When Ba2MgSe2Cl2 (I4/mmm, tetragonal) is calculated with DFT (PBEsol), the elastic stiffness constant C13 is 23.59 GPa, the elastic stiffness constant C33 is 68.78 GPa, the elastic stiffness constant C44 is 4.51 GPa, the Poisson's ratio (Voigt–Reuss–Hill average) is 0.352, the polycrystalline longitudinal elastic wave velocity vl is 3.552 km/s and the polycrystalline transverse sound velocity is 1.696 km/s.

We ran HSE06 hybrid DFT on Cs2KRbSe2 (P-4m2, tetragonal) and found that its max. Γ phonon freq. (computed cell) is 106.4 cm-1.

We ran PET-OMat-S+D3(BJ) (machine-learned potential) on InN (F-43m) (+1.6% biaxial strain in the (001) plane) and found that its mean atomic volume is 16 Å³/atom. Measurements on unstrained InN (P63mc) find a volume of 15.39 Å³/atom (diffraction).

When WNb (P42/mmc) (on the lattice of WMo) is calculated with r2SCAN meta-GGA, the calculated band gap is 0.0 eV.

We ran DFT-LDA on LuTi2AlGa3 (Fmm2) (remark: doubtful: it includes the strain energy of another functional's geometry) and found that its formation energy per atom is -0.5 eV per atom.

We ran PET-OMAD-S (machine-learned potential) on PdAuZn (I4mm, tetragonal) and found that its bulk modulus B is 158 GPa.

We ran r2SCAN meta-GGA on MoNi6In (P4/mmm, tetragonal) and found that its room-temperature resistivity is 46 uOhm cm.

When Sr2Rh (Fm-3m, cubic) is calculated with DFT-LDA, the mean atomic volume is 30 Å³/atom.

When RbCs2OCl (P4/mbm) is calculated with r2SCAN meta-GGA (remark: doubtful), the direction-averaged hole mass mh (harmonic mean) is 1.251 mₑ.

When ZrS (zirconium monosulfide) (P4/nmm, tetragonal) ((110) in-plane biaxial strain of -1.6%) is calculated with TM, the mean atomic volume is 17 Å³/atom. Experimentally, unstrained ZrS (P4/nmm) has a volume of 19.88 Å³/atom (diffraction).

When HgO2 (mercury peroxide) (Pa-3, cubic) is calculated with BEEF-vdW, the calculated band gap is 0.0 eV.

We ran HSEsol on Mn2AlGe (I4mm, tetragonal) (remark: doubtful: the average over energy may be far from the value at the Fermi level itself, and can even change the other way) and found that its near-Fermi-level density of states (DOS, window half-width ≈ 0.2 eV) is 0.240 states/eV per atom.

We ran r2SCAN+D4 on CaMg2Cu4 (I4/mmm, tetragonal) (remark: doubtful: it includes the strain energy of another functional's geometry) and found that its formation energy per atom is 0.0 eV per atom.

When Nb4GeSn3 (P-43m) is calculated with DFT (PBEsol), the near-Fermi-level density of states (DOS, window half-width ≈ 0.2 eV) is 1.325 states/eV per atom.

When Co3RhO8 (R-3m, rhombohedral) is calculated with rVV10 (remark: doubtful), the Voigt–Reuss–Hill shear modulus is 31.71 GPa, the polycrystalline Young's modulus (Hill) is 84.31 GPa, the elastic stiffness constant C11 is 304.9 GPa, the elastic stiffness constant C12 is 108.3 GPa, the elastic stiffness constant C13 is 25.03 GPa and the elastic stiffness constant C33 is 61.10 GPa.

When Mn2InAl (P4/mmm) is calculated with HSE06 hybrid DFT, the near-Fermi-level density of states (DOS, window half-width ≈ 0.2 eV) is 0.365 states/eV per atom, the spin polarisation of the electronic states near the Fermi level is -17.94 % and the maximum spin magnetic moment on a single atom is 4.291 μ_B.

We ran r2SCAN+SOC on HfGe2 (Cmcm) (-4.5% biaxial strain in the (010) plane) and found that its mean atomic volume is 17 Å³/atom. As measured, unstrained HfGe2 (Cmcm) has a volume of 18.03 Å³/atom (diffraction).

When Sr2AgMg (Amm2) is calculated with r2SCAN meta-GGA, the formation energy per atom is -0.1 eV per atom.

We ran r2SCAN+rVV10 on MnCo4Ga3 (R-3m, rhombohedral) and found that its near-Fermi-level density of states (DOS, window half-width ≈ 0.2 eV) is 0.532 states/eV per atom, its spin polarisation of the electronic states near the Fermi level is 27.71 % and its maximum spin magnetic moment on a single atom is 3.334 μ_B.

We ran DFT (PBEsol) on Cd3Hg2Zn3S8 (P3m1, trigonal) and found that its formation energy per atom is -0.6 eV per atom.

We ran DFT (PBEsol) on MnRuAl (P4/nmm, tetragonal) and found that its mean atomic volume is 12 Å³/atom.

When Cu3V2O8 (copper(II) orthovanadate) (P-1, triclinic) is calculated with DFT (PBEsol) (remark: doubtful: it relaxed to a cell whose proportions differ from the given one's by over 8%), the magnetic moment is 0.1 μ_B/atom.

When BiTeSe (C2/m, monoclinic) (constrained to the SbTeSe lattice) is calculated with rSCAN, the near-Fermi-level density of states (DOS, window half-width ≈ 0.2 eV) is 0.385 states/eV per atom.

We ran HSE06 hybrid DFT on PbSn3Te4 (Cmmm, orthorhombic) and found that its calculated band gap is 0.4 eV.

When Al6CuNi5 (Immm, orthorhombic) is calculated with SevenNet-0 (machine-learned potential), the bulk modulus B is 123 GPa.

We ran DFT (PBEsol) on RhAsO4 (Cmmm, orthorhombic) and found that its ρ is 6.719 g/cm^3, its ⟨dNN⟩ is 1.882 Å, its cell parameter a is 6.215 Å, its b is 6.380 Å, its unit-cell parameter c is 3.014 Å and its mean As-site bond distance (CN = 6) is 1.887 Å.

When Ti3Mg2 (R-3m, rhombohedral) ((0001) in-plane biaxial strain of -0.8%) is calculated with MACE-MPA-0 (machine-learned potential), the lowest ω_opt(Γ) (< 0 if imaginary) is 120.7 cm-1.

We ran DFT (PBEsol) on CaAuCu4 (F-43m) and found that its isotropically averaged Drude plasma energy is 5.117 eV, its bulk resistivity × MFP, directional mean is 11.92 10⁻¹⁶ Ω m², its Poisson's ratio (Voigt–Reuss–Hill average) is 0.353, its polycrystalline longitudinal elastic wave velocity vl is 4.186 km/s, its polycrystalline transverse sound velocity is 1.993 km/s and its Debye characteristic temperature from elastic data is 273.7 K.

We ran r2SCAN meta-GGA on Ti3VC2As2 (P3m1) (on the lattice of Ti3VC2Sb2) and found that its phonon contribution to the basal-plane electrical resistivity at 300 K is 49.28 uOhm cm, its phonon-limited resistivity along the c axis at 300 K is 120.2 uOhm cm, its electron-phonon coupling parameter is 0.747 and its electron mean free path at 300 K is 3.088 nm.

When AgAl3As2Se2 (P-4m2, tetragonal) is calculated with r2SCAN meta-GGA, the formation energy per atom is -0.7 eV per atom.

When Ti3Te2 (I4/mmm, tetragonal) is calculated with optB88-vdW, the near-Fermi-level density of states (DOS, window half-width ≈ 0.4 eV) is 0.877 states/eV per atom.

We ran DFT (PBEsol) on VReP2 (P-3m1, trigonal) and found that its bulk modulus B is 230 GPa.